Simulation summary

r²SCAN run on cesium rubidium protactinium oxide (CsRbPaO4) [I4mm, no. 107] finished: formation energy = -2.66 eV/atom
r2SCAN+rVV10 run on cesium cobalt selenide (Cs7Co4Se8) [C2/c, no. 15] finished: formation energy = -0.98 eV/atom
r²SCAN run on lanthanum gold nitride (La6AuN) [R-3, no. 148] finished: formation energy = -0.55 eV/atom
r²SCAN run on Mg3TeO6 [R3, no. 146] finished: formation energy = -2.33 eV/atom
r2SCAN+U run on calcium manganese oxide (CaMnO3) [Cmcm, no. 63] finished: formation energy = -2.51 eV/atom; vs experiment: CaMnO3 (Pnma): formation enthalpy -1238 kJ/mol (powder)
r²SCAN run on Ag4USe5 [I4/m] finished: formation energy = -0.56 eV/atom
r²SCAN run on V4NiPt5 [P4/mmm] finished: formation energy = -0.54 eV/atom
r2SCAN+U run on Fe2VO3(PO4) [Cm, no. 8] finished: formation energy = -2.16 eV/atom
r²SCAN run on Sc2Ni2Cu [Immm] finished: formation energy = -0.41 eV/atom
r²SCAN run on HfNb2Al [P21/m] finished: formation energy = -0.21 eV/atom
r2SCAN+rVV10 run on CaY2Se4 [Cmcm] finished: formation energy = -2.22 eV/atom
r2SCAN+rVV10 run on barium hafnium chloride (BaHfCl6) [C2/c, no. 15] finished: formation energy = -2.52 eV/atom
r²SCAN run on magnesium rhodium silicide (MgRh2Si) [Fm-3m, no. 225] finished: formation energy = -0.80 eV/atom
r²SCAN run on TiGaAl intermetallic [Cmcm, no. 63] finished: formation energy = -0.40 eV/atom
r²SCAN run on Ca2Ir4Ga3Al intermetallic [P-4m2, no. 115] finished: formation energy = -0.70 eV/atom
r²SCAN run on calcium iron rhodium germanide (CaFeRhGe2) [I-4m2, no. 119] finished: formation energy = -0.56 eV/atom
r²SCAN run on HfMo2 intermetallic [I4/mmm, no. 139] finished: formation energy = -0.12 eV/atom; vs experiment: HfMo2 (Fd-3m): formation enthalpy -19.2 kJ/mol (powder, high-temperature direct synthesis calorimetry)
r2SCAN+rVV10 run on Cs3Nd2HoTe6 [C2/m] finished: formation energy = -1.67 eV/atom
r²SCAN run on TiVRuAl intermetallic [F-43m, no. 216] finished: formation energy = -0.56 eV/atom
r²SCAN run on Sr2Fe2As2N [C2/m] finished: formation energy = -0.89 eV/atom
r2SCAN+rVV10 run on ZnF2·2H2O [C2/m] finished: formation energy = -1.59 eV/atom
r²SCAN run on strontium scandium aluminum oxide (Sr3ScAl2O8) [C2/c, no. 15] finished: formation energy = -3.19 eV/atom
r²SCAN run on CePd2Sn2 intermetallic [P2_1/m, no. 11] finished: formation energy = -0.80 eV/atom
r2SCAN+U run on MgGe2VO6 [P2_1/c, no. 14] finished: formation energy = -2.23 eV/atom